[r2SCAN+rVV10] CaSnN2 [Fdd2, #43]: computed band gap = 1.66 eV [experiment: CaSnN2 (R-3m): band gap 2.3 eV (UV-vis diffuse reflectance)]
[r²SCAN] YNi2Au3 [C222_1, #20]: energy relative to the most stable decomposition products = 21 meV atom⁻¹, density of states at the Fermi energy = 0.29 per eV per atom
[r2SCAN+rVV10] RhAs4 [Ia-3d, #230]: cell volume per atom = 20.4 Å3/atom
[r2SCAN+rVV10] Mn3N4 [P-3m1, #164], (0001) surface plane: vacuum work function = 5.17 eV
[HSEsol] chalcopyrite ZnGeSb2 [I-42d, #122]: computed smallest direct gap = 0.62 eV, computed fundamental gap including spin–orbit effects = 0.40 eV, mass density = 5.72 g/cc, energy relative to the most stable decomposition products = 18 meV atom⁻¹
[r²SCAN] NbCu4 [I4/m, #87]: computed band gap = 0.00 eV
[r²SCAN] TiVAs2 [P-3m1, #164], (01-11) surface plane: vacuum work function = 4.66 eV
[r²SCAN] Mo7Si3 [P2/m], no spin: mass density = 8.63 g/cc, cohesion energy = 5.59 eV atom⁻¹, density of states at the Fermi energy = 0.536 per eV per atom